## rhombohedral ordered Sc0.625Al0.375N (R-3m, no. 166)
DFT (PBEsol) results
ε(0): 36

## rhombohedral ordered Hg0.75Zn0.25Se (R3m, no. 160), +2% biaxial strain in the (11-20) plane, other dimensions held
MACE-MPA-0 (machine-learned potential) results
strain energy: 6.971 meV atom⁻¹
average in-plane stress (tensile positive): 1.849 GPa

## hexagonal Hf5ZrO6 (P-6, no. 174)
DFT (r2SCAN) results
density: 11.93 g/cm^3
average nearest-neighbor distance: 2.161 Å
lattice parameter along the a axis: 5.225 Å
unit-cell edge length c: 6.356 Å
average nearest-neighbor distance around Zr (CN = 3): 2.264 Å
average nearest-neighbor distance around Hf (CN = 3): 2.191 Å

## tetragonal MgAl2Se4 (I-42m, no. 121), +3% biaxial strain in the (001) plane
DFT (r2SCAN) results
strain energy: 11.15 meV atom⁻¹
average in-plane stress (tensile positive): 2.260 GPa

## tetragonal Ti2ZnSi (P4/mmm, no. 123)
DFT (PBEsol) results
stiffness matrix element C13: 88.32 GPa
stiffness matrix element C33: 217.9 GPa
stiffness matrix element C44: 101.6 GPa
intraband plasma frequency ωp (isotropic average): 4.529 eV
in-plane Drude plasma frequency: 5.149 eV
bulk resistivity × MFP, directional mean: 10.48 10⁻¹⁶ Ω m²

## YScAl2N4 (P2/m)
mBEEF results
mean atomic volume: 11 A^3/atom

## triclinic Mg2Hg4Se3S3 (P1, no. 1)
hybrid DFT (HSE06) results
highest zone-center phonon frequency of the computed cell: 336.0 1/cm
alloy formation enthalpy from the Imm2 parent compounds MgHg2S3 and MgHg2Se3: -3.010 meV atom⁻¹

## hexagonal NaGeSb (P63mc, no. 186), +1% biaxial strain in the (0001) plane
PET-OMat-S (machine-learned potential) results
strain energy: 1.201 meV atom⁻¹
average in-plane stress (tensile positive): 0.664 GPa

## fluorite-type SrCl2
r²SCAN+D3(BJ) results
computed electronic band gap: 6.0 eV
observed: band gap = 7.5 eV (Cl K and L2)

## cubic Rb2SrOsO6 (Fm-3m, no. 225)
r²SCAN+D3(BJ) results
ε(0): 13

## In5PAs3Sb (Imm2)
hybrid DFT (HSE06) results
computed direct gap Eg,dir: 0.360 eV

## BaSrGa (F-43m)
DFT (PBEsol) results
remark: without LO-TO splitting
top zone-centre optical mode: 104 1/cm

## In5GaSb6 (P3m1)
DFT (r2SCAN) results
mean atomic volume: 34 A^3/atom

## orthorhombic VCrPt4 (Pmmm, no. 47)
AM05 results
net magnetization: 0.2 Bohr magnetons per atom

## monoclinic Cu2CrScO4 (P2/m, no. 10), on the lattice of Cu2CrGaO4
PET-OMat-S (machine-learned potential) results
highest zone-center phonon frequency of the computed cell: 762.0 1/cm

## CdHgZnSe3 (Cm)
DFT (PBEsol) results
polycrystalline shear wave velocity: 1.649 km/s
ΘD (elastic): 185.6 K